DFT results

Rb4ScPa3Te8 (R-3m) | r2SCAN+rVV10 | volume 36 Å³ per atom
RbLiSeO4 (P6_3) | r2SCAN | volume 17 Å³ per atom
RbY2InSe4 (P-6m2) | r2SCAN+rVV10 | volume 29 Å³ per atom
BaAgCd2 (Cmcm) | r2SCAN | volume 28 Å³ per atom
CsCaYI6 (P-31c) | r2SCAN+rVV10 | volume 49 Å³ per atom
ScCoRu (Imma) | r2SCAN | volume 15 Å³ per atom
K2(HCO3)F·H2O (P21/m) | r2SCAN | volume 13 Å³ per atom [experimental value: volume 12.69 Å³/atom (173 K, diffraction)]
Cs4AmO5 (I4) | r2SCAN | volume 24 Å³ per atom
K2SrOsO6 (I4/m) | r2SCAN | volume 16 Å³ per atom
Na4YPu3S8 (R-3m) | r2SCAN | volume 24 Å³ per atom
C4H4N6O5 (P2_1/c) | r2SCAN+rVV10 | volume 9 Å³ per atom [experimental value: volume 9.84 Å³/atom (294 K, diffraction)]
LaCeTi2O6 (Pmn2_1) | r2SCAN+U | volume 13 Å³ per atom